First-principles data

compound; space group; system; theory; remark; result; expt.
Be3MgO4; Pm, No. 6; -; LDA; doubtful; hole eff. mass (directional harmonic avg.) 2.286 m₀; -
Cr3Ge; Pm-3m; -0.75% biaxial strain in the (111) plane; MACE-MPA-0 (machine-learned potential); -; "total energy per atom referenced to zero strain 1.308 meV atom⁻¹; mean biaxial stress (tension positive) -2.307 GPa"; -
Zn3SbAs; Cmme, No. 67; under 1.5 GPa; PET-MAD-S 1.6 (machine-learned potential); -; atomic volume 22 Å³ per atom; -
LaYSe3; P3m1, No. 156; -; HSE06@PBE; -; theoretical E_g^dir 2.563 eV; -
Cu2SnBi; P-6m2, No. 187; -; PBEsol; -; c-axis resistivity scaling figure of merit (ρ_0λ) 11.60 10⁻¹⁶ Ω m²; -
ordered W0.875Mo0.125; P-4m2, No. 115; uniaxially strained by +2% along [110], zero transverse strain; r2SCAN; -; "total energy per atom referenced to zero strain 9.295 meV atom⁻¹; σ (uniaxial, tension positive) 9.004 GPa"; -
Ga2AlBAs4; Pm, No. 6; under 6 GPa; GFN1-xTB (tight binding); -; atomic volume 19 Å³ per atom; -
Ni; P6/mmm; -; MEAM (force field); -; atomic volume 11 Å³ per atom; Ni (Fm-3m): volume = 10.94 Å³/atom (diffraction)
ordered Ba0.75Sr0.25Si2; Cmmm, No. 65; -0.8% isotropic strain within the (001) plane; PBE; -; mean density of states in a window of roughly ±0.4 eV centred on E_F 0.490 states/eV per atom; -
TiPO4 (titanium(III) orthophosphate); Cmcm, No. 63; -0.5% isotropic strain within the (010) plane; PBEsol; -; "lattice parameter a 5.454 Å; cell parameter along the b axis 8.069 Å; cell length c 5.792 Å; ρ 3.722 g/cm^3; average nearest-neighbor distance 1.619 Å; distance from oxygen to the closest atom in its first coordination shell 1.532 Å"; TiPO4 (Cmcm): a = 5.298, b = 7.911, c = 6.347 Å (X-ray diffraction, on the paper's own axes)
PtNi4; C2/m, No. 12; opposite spins on successive (010) layers; PBEsol; -; magnetic moment per atom 0.0 μB per atom; -
ordered Ge0.75Si0.25O2; R-3, No. 148; -2.4% isotropic strain within the (0001) plane; PBEsol; without LO-TO splitting; highest-frequency Γ mode without LO–TO splitting 787 1/cm; -